Computed values

compound & symmetry & case & functional & remark & result & measured \\
\hline
Cd$_3$Hg$_3$SeTe$_5$ & Pmm2 & neutral $\mathrm{Se_{Hg}}$ defect (site 2 of 3), 24-atom cell & HSE06 & - & calculated widest gap near the Fermi level 0.990 eV; calculated gap between filled and empty levels 0.990 eV & - \\
As$_2$Se$_3$ & C2/m & $\mathrm{Ti_{As}}$ defect (3-fold site), 1 in 12 & BEEF-vdW & doubtful & net spin moment of the cell 0.499 μB; largest spin moment on one atom 0.243 μB & - \\
Co2Ge & P4/nmm & (001) surface, 5.8 Å film & r²SCAN & - & calculated band gap 0.00 eV & bulk Co2Ge (hexagonal, P63/mmc): band gap = 0 eV (metallic, no gap) \\
Nb$_5$Ni$_4$P$_4$ & P-1 & $\mathrm{Sb_{P}}$ defect, 1 in 8 & r²SCAN+rVV10 & - & density of states within about 0.4 eV of the Fermi level 0.474 states/eV per atom & - \\
PdNiSn$_2$ & P-3m1 & - & GGA-PBEsol & - & density of states within about 0.2 eV of the Fermi level 0.494 states/eV per atom; mean Fermi velocity 7.409 10⁵ m/s; shear modulus (Hill average) 43.55 GPa; Young's modulus (Hill average) 117.1 GPa; elastic constant C11 160.9 GPa; elastic constant C12 111.5 GPa & - \\
Ti$_6$In$_2$N & P-3m1 & neutral $\mathrm{O_{i}}$ defect, 27-atom cell, from the pure elements & r²SCAN & - & formation energy -3.70 eV & - \\
L10 CoPt & - & - & HSE12s & - & density of states within about 0.4 eV of the Fermi level 0.344 states/eV per atom; spin polarisation near the Fermi level -40.21 %; largest spin moment on one atom 2.517 μB & ordered moment = 1.7 μB (for Co, on a powder) \\
CoCr2Se4 & C2/m & (110) surface, 10.2 Å film & r²SCAN+rVV10 & doubtful: it includes the strain energy of another functional's geometry & surface energy 0.96 J/m2 & - \\
AuSbTe$_2$ & Cmmm & neutral $\mathrm{Te_{Sb}}$ defect, 32-atom cell & rev-vdW-DF2 & - & density of states within about 0.4 eV of the Fermi level 0.511 states/eV per atom & - \\
MgZn2S3 & Cmc21 & (100) surface, 11.6 Å film & PBEsol+U & doubtful: it includes the strain energy of another functional's geometry & surface energy 0.47 J/m2 & - \\
Sr2ZnO3 & Pnma & Br substituting for O (site 1 of 3), 1 in 24 & GGA-PBEsol & - & substitution energy 4.02 eV & - \\
Y$_2$O & Fddd & - & LDA & - & density of states within about 0.4 eV of the Fermi level 0.708 states/eV per atom & - \\